Computed values

Within PBE, LaAu2Si2 (100) (space group I4/mmm, tetragonal) (8.8 Å film) is found to have a surface formation energy of 1.09 J/m^2. The (110) surface of Ba2CaMoO6 (space group Fm-3m) (6.0 Å film) was studied in PBE, where its valence band maximum below the vacuum level equals 4.73 eV. Within r²SCAN, ordered Mg0.5Cd0.5AlInS4 (space group Imm2, orthorhombic) is found to have an electron effective mass of 0.42 m0. Within PBE0, a Na_Mg center in Mg2ZnO3 (space group P-3m1, trigonal) (1 in 8) (remark: doubtful: a missing or small moment may come from starting with too little spin, or none) is found to have a calculated maximum gap around the Fermi energy of 4.716 eV, a calculated gap between the highest occupied and lowest unoccupied levels of 0.000 eV, a net spin magnetic moment per cell of 0.000 Bohr magnetons and a largest local magnetic moment (spin contribution) of 0.000 Bohr magnetons. Within LDA, a two-dimensional structure of ordered PtSe1.5Te0.5 (space group P3m1, trigonal) (1 layer) is found to have an E_form of -0.24 eV atom⁻¹. The (001) surface of rock-salt AgCl (space group Fm-3m) (14.0 Å film) was studied in HSE06@PBE, where its calculated direct band gap equals 3.830 eV. Measurements on bulk AgCl (Fm-3m) find a smallest direct gap of 5.1 eV (roughly, at an unstated temperature, from the absorption edge). The (100) surface of FeB-type HfSi (space group Pnma) (6.9 Å film) was studied in rVV10, where its electronic density of states near the Fermi level (within about 0.2 eV) equals 0.562 states/eV per atom. Within SevenNet-l3i5 (machine-learned potential), BaCeO2F2 (space group R3m) is found to have a lowest zone-center optical phonon frequency (negative if imaginary) of 58.44 cm^-1. Au substituting for Mg in spinel MgRh2O4 (space group Fd-3m) (1 in 8) was studied in PBE (remark: doubtful), where its net spin magnetic moment per cell equals 0.960 Bohr magnetons. A neutral V_S center in aluminium thiophosphate (space group I-4, tetragonal) (30-atom cell, from the pure elements) was studied in PBEsol, where its ΔE_f equals 1.64 eV. Within PBEsol, the (010) surface of Ge4Si3C (space group Cm) (5.6 Å film) is found to have an electronic density of states near the Fermi level (within about 0.2 eV) of 0.134 states/eV per atom. Within r²SCAN, Ni2Cu5 (100) (space group C2/m, monoclinic) (8.2 Å film) is found to have a workfunction of 4.57 eV. Within PBE, δ-hafnium(III) nitride (001) (11.3 Å film) is found to have a workfunction of 2.16 eV. When HfN (Fm-3m) is measured, the work function is 3.7 eV. BaSrAl4Ga4 (space group C2/m) was studied in PBE+D3(BJ), where its calculated VBM–CBM gap equals 0.00 eV. CoAl6 (space group Immm, orthorhombic) was studied in LDA, where its electronic density of states near the Fermi level (within about 0.2 eV) equals 0.337 states/eV per atom. Within PBE, a Se_As center in ordered InP0.5As0.5 (space group R3m, rhombohedral) (1 in 7) is found to have a calculated gap between the highest occupied and lowest unoccupied levels of 0.000 eV.